Calculated properties

[PET-OMat-S (machine-learned potential)] orthorhombic CoFe3 (Cmmm), (0 1 0) facet, 7.9 Å film: surface energy = 2.43 J/m²
[DFT-PBE] MgTe (F-43m): average volume per atom = 34.4 Å3/atom; vs measured: MgTe (P63mc): volume 33.00 Å³/atom (diffraction)
[RPBE+D3] orthorhombic Al2Lu2GeSi (Imm2), (1 0 0) facet, 4.0 Å film (remark: doubtful: it includes the strain energy of another functional's geometry): surface energy = 1.35 J/m²
[HSE06@PBE] gallium arsenide, (110) thin film, about 10 Å thick: calculated E_gap = 1.37 eV
[PET-OMAD-S+D3(BJ) (machine-learned potential)] CdZn4S5 (R3m): lowest optical-branch frequency at the BZ center (negative for an imaginary mode) = 37.10 cm-1
[DFT-PBE] tetragonal SnGeO4 (P-421m), (0 0 1) facet, 6.1 Å film: CBM depth below vacuum = 6.44 eV